DFT results

crystal  space group  observed  theory  result
hexagonal Mo1 Se1 Te1  P63mc  -  DFT-HSE06  theoretical Eg^dir 1.66 eV
triclinic Cs1 Lu1 S4 Sn1  P-1  -  HSEsol  theoretical Eg^dir 2.61 eV; theoretical Eg (with SOC) 2.43 eV; ρ 4.47 g cm⁻³; ΔE vs. competing phases -14 meV per atom
Zn4Sn2SeS3Cl8  Pm  -  DFT-HSE06  theoretical Eg^dir 2.07 eV; theoretical Eg (with SOC) 1.87 eV
trigonal As2 Ga1 Si5 Sr1 Zn1  P-3m1  -  DFT-HSE06  theoretical Eg^dir 1.26 eV
tetragonal Al1 Au1 Li2 Sb2  I-42d  -  DFT-HSE06  theoretical Eg^dir 1.00 eV; ρ 6.12 g cm⁻³; ΔE vs. competing phases 60 meV per atom
monoclinic Ge2 O6 W1  Cc  -  r²SCANh  theoretical Eg^dir 1.44 eV; theoretical Eg (with SOC) 1.43 eV; ρ 6.43 g cm⁻³; ΔE vs. competing phases 118 meV per atom
rock-salt zinc monosulfide  Fm-3m  ZnS (phase not stated): density 4 g/cm³; ZnS (β, zincblende, F-43m): band gap 3.84 eV  DFT-HSE06  theoretical Eg^dir 3.41 eV; ρ 4.94 g cm⁻³; ΔE vs. competing phases 321 meV per atom
monoclinic Ga3 La1 O6  C2/c  -  DFT-HSE06  theoretical Eg^dir 4.73 eV; ρ 5.99 g cm⁻³; ΔE vs. competing phases 13 meV per atom
cubic boron nitride  -  density 3480 kg/m³ (cubic (β)); BN (hexagonal (layered), P63/mmc): smallest direct gap 6.42 eV (film, 300 K, photocurrent excitation spectroscopy)  HSEsol  theoretical Eg^dir 10.65 eV; ρ 3.58 g cm⁻³; ΔE vs. competing phases -1280 meV per atom
ZnBeSe2  I-42d  -  r²SCAN+rVV10  theoretical Eg^dir 3.08 eV
rhombohedral Al1 As2 O6 V1  R3  -  DFT-HSE06  theoretical Eg^dir 3.17 eV
orthorhombic Al2 Mg1 P4 Si1  Pmn21  -  DFT-r2SCAN  theoretical Eg^dir 2.31 eV
rhombohedral Cr1 Fe1 H2 O4  R3m  -  DFT-HSE06  theoretical Eg^dir 3.34 eV
tetragonal ordered In0.25Ga0.5Al0.25As  I-42m  -  DFT-HSE06  theoretical Eg^dir 1.31 eV; ρ 4.98 g cm⁻³; ΔE vs. competing phases 12 meV per atom
CdInPS  P3m1  -  DFT-HSE06  theoretical Eg^dir 1.37 eV; theoretical Eg (with SOC) 1.19 eV; ρ 5.09 g cm⁻³; ΔE vs. competing phases 165 meV per atom
monoclinic Al1 As4 Cu1 Si2  Pc  -  DFT-HSE06  theoretical Eg^dir 1.58 eV